{"formula": "triclinic CuSnF6", "sg": "P-1, No. 2", "xc": "SCAN+rVV10", "magnetic moment [μ_B/atom]": 0.12}
{"formula": "tetragonal CoNi2Ga", "sg": "P4/mmm, No. 123", "xc": "PBEsol+SOC", "magnetic moment [μ_B/atom]": 0.48}
{"formula": "MnFeAl2", "sg": "P4/mmm", "case": "+2% biaxial strain in the (100) plane, other dimensions held", "xc": "DFT-r2SCAN", "magnetic moment [μ_B/atom]": 1.24, "observed": "unstrained MnFeAl2 (alloy, Pm-3m): saturation moment per atom = 0.44 μB (2 K, SQUID)"}
{"formula": "cubic CrAu3", "sg": "Pm-3m, No. 221", "xc": "rVV10", "magnetic moment [μ_B/atom]": 1.12}
{"formula": "trigonal CrCdInF6", "sg": "P312, No. 149", "xc": "DFT (LDA)", "remark": "doubtful: it relaxed to a cell whose proportions differ from the given one's by over 8%", "magnetic moment [μ_B/atom]": 0.33}
{"formula": "tetragonal Ti2FeIr2PdAl2", "sg": "P-4m2, No. 115", "xc": "DFT-PBEsol", "magnetic moment [μ_B/atom]": 0.07}
{"formula": "trigonal VSnS2Te2", "sg": "P3m1, No. 156", "xc": "HSE06+D3(BJ)", "magnetic moment [μ_B/atom]": 0.26}
{"formula": "monoclinic GdY3O4F4", "sg": "Cm, No. 8", "xc": "BEEF-vdW", "magnetic moment [μ_B/atom]": 0.58}
{"formula": "GdGaO3", "sg": "R3c", "xc": "TASK", "magnetic moment [μ_B/atom]": 1.40}
{"formula": "rhombohedral Ni2Ag3", "sg": "R-3m, No. 166", "xc": "r²SCAN+rVV10", "remark": "doubtful", "magnetic moment [μ_B/atom]": 0.27}
{"formula": "cubic FeNi3S4", "sg": "P-43m, No. 215", "xc": "optB88-vdW", "magnetic moment [μ_B/atom]": 0.06}
{"formula": "hexagonal TiNiAs", "sg": "P6_3/mmc, No. 194", "case": "on the lattice of HfNiAs", "xc": "DFT-PBEsol", "magnetic moment [μ_B/atom]": 0.00}
{"formula": "cubic Na2Rh", "sg": "Fm-3m, No. 225", "xc": "DFT-HSE06", "magnetic moment [μ_B/atom]": 0.39}
{"formula": "cubic Sc3FeO", "sg": "Pm-3m, No. 221", "case": "-0.5% biaxial strain in the (111) plane", "xc": "AM05", "magnetic moment [μ_B/atom]": 0.24}
{"formula": "FeC2N2S2", "sg": "C2/m", "case": "+1.5% uniaxial strain along [100], other dimensions held", "xc": "DFT-r2SCAN", "remark": "not the ground state", "magnetic moment [μ_B/atom]": 0.57}
{"formula": "orthorhombic MnNiO2", "sg": "Cmmm, No. 65", "case": "at 4 GPa", "xc": "DFT (LDA)", "magnetic moment [μ_B/atom]": 1.06}
{"formula": "VH4O2Cl2", "sg": "C2/m", "xc": "DFT-PBEsol", "remark": "not the ground state", "magnetic moment [μ_B/atom]": 0.33}
{"formula": "monoclinic Mn2HgSeTe2", "sg": "Cm, No. 8", "xc": "DFT-r2SCAN", "remark": "not the ground state", "magnetic moment [μ_B/atom]": 1.67}
{"formula": "hexagonal CsNdS2", "sg": "P6_3/mmc, No. 194", "case": "+3% biaxial strain in the (0001) plane, other dimensions held", "xc": "PBEsol+SOC", "magnetic moment [μ_B/atom]": 0.74}
{"formula": "cubic Co2AlSi", "sg": "Fm-3m, No. 225", "xc": "r²SCAN+SOC", "magnetic moment [μ_B/atom]": 0.31}
{"formula": "hexagonal MoNiRu", "sg": "P-6m2, No. 187", "case": "on the lattice of MoNiCu", "xc": "LDA (VWN)", "magnetic moment [μ_B/atom]": 0.00}
{"formula": "tetragonal Au4Cr", "sg": "I4/m, No. 87", "xc": "PBEsol+SOC", "remark": "not the ground state", "magnetic moment [μ_B/atom]": 0.75}
{"formula": "cubic MnZn3Se4", "sg": "P-43m, No. 215", "xc": "DFT-HSE06", "magnetic moment [μ_B/atom]": 0.62}
{"formula": "monoclinic CaMnBr4Cl2", "sg": "C2, No. 5", "xc": "rVV10", "magnetic moment [μ_B/atom]": 0.38}